First-principles data

Q: What does MEAM (force field) give for Fe3 Pt1 (P4/mmm)?
A: The cell volume per atom is 12.4 Å3/atom.
When Fe3 Pt1 (Pm-3m) is measured, the volume is 12.97 Å³/atom (diffraction).

Task: estimate the r2SCAN+rVV10 result for O6 Ru1 Sr2 Zr1 (Fm-3m).
Answer: cell volume per atom 13.0 Å3/atom

Q: What does vdW-DF2 give for Nb2 Pd1 S6 (C2/m)?
A: The cell volume per atom is 21.9 Å3/atom.

Task: estimate the DFT (PBEsol) result for Fe1 Ni1 Pd2 (P2/m) (12 GPa).
Answer: cell volume per atom 12.4 Å3/atom

Q: What does DFT (PBEsol) give for NiAl (R-3m)?
A: The cell volume per atom is 12.2 Å3/atom.
As measured, NiAl (Pm-3m) has a volume of 11.96 Å³/atom (diffraction).

Task: estimate the DFT-LDA result for Fe3 Pd1 Pt2 (P4/mmm) (ferromagnetic alignment).
Answer: cell volume per atom 13.0 Å3/atom

Task: estimate the r2SCAN+rVV10 result for Sb1 Si1 Te3 (P1).
Answer: cell volume per atom 29.8 Å3/atom

Q: What does DFT (PBEsol) give for Mo1 O6 Rb1 Te1 (P-31m)?
A: The cell volume per atom is 16.9 Å3/atom.

Task: estimate the HSE06 hybrid DFT result for tetragonal zircon bismuth vanadate ((100) in-plane biaxial strain of -0.8%).
Answer: cell volume per atom 14.2 Å3/atom
Experimentally, unstrained BiVO4 (I41/amd) has a volume of 14.63 Å³/atom (diffraction).

Q: What does PET-MAD-S 1.6+D3(BJ) (machine-learned potential) give for Ga8Se5S3 (P3m1) (+1% biaxial strain in the (0001) plane)?
A: The cell volume per atom is 23.6 Å3/atom.

Q: What does r2SCAN+D3(BJ) give for C4H6N4O3Te2 (P-1)?
A: The cell volume per atom is 12.2 Å3/atom.

Task: estimate the PET-OMat-S (machine-learned potential) result for Au1 Cr2 Ni1 (P4/mmm) ([110] axis strained uniaxially by -1.2%).
Answer: cell volume per atom 12.7 Å3/atom

Q: What does DFT (PBEsol) give for Pb3 S4 Sn1 (Pmma)?
A: The cell volume per atom is 25.2 Å3/atom.

Task: estimate the HSE06 hybrid DFT result for ScPb2TaO6 (P4/mcc).
Answer: cell volume per atom 13.4 Å3/atom

Task: estimate the r2SCAN+rVV10 result for ilmenite-type calcium stannate.
Answer: cell volume per atom 13.3 Å3/atom
In the lab, CaSnO3 (R-3) shows a volume of 13.29 Å³/atom (diffraction).

Q: What does DFT-LDA give for Ag1 Cd2 In1 Se4 (I-42m)?
A: The cell volume per atom is 26.7 Å3/atom.

Q: What does rVV10 give for C34H16 (P21/c) ((001) in-plane biaxial strain of -1.5%)?
A: The cell volume per atom is 9.0 Å3/atom.
Experimentally, unstrained C34H16 (P21/c) has a volume of 9.23 Å³/atom (100 K, diffraction).

Q: What does DFT (PBEsol) give for Hg2 Mg2 S5 Zn1 (R3m)?
A: The cell volume per atom is 23.0 Å3/atom.

Task: estimate the DFT-LDA result for Ge2 Pd2 Pt1 Si1 Ti3 (Amm2).
Answer: cell volume per atom 14.6 Å3/atom

Task: estimate the DFT (PBEsol) result for Ge2 Li4 Mn1 Ni1 S8 (Amm2).
Answer: cell volume per atom 19.3 Å3/atom

Task: estimate the DFT (PBEsol) result for Mg4 Sb3 Sn1 Sr4 (Pm).
Answer: cell volume per atom 28.9 Å3/atom

Q: What does MACE-MPA-0 (machine-learned potential) give for CoTa2Ge2 (C2/m)?
A: The cell volume per atom is 15.1 Å3/atom.

Task: estimate the DFT (PBEsol) result for Mg2AgAlSe4 (I-42m).
Answer: cell volume per atom 25.1 Å3/atom

Task: estimate the r2SCAN meta-GGA result for Hg5Se4Te (P3m1) (-1.5% uniaxial strain along [0001]).
Answer: cell volume per atom 30.7 Å3/atom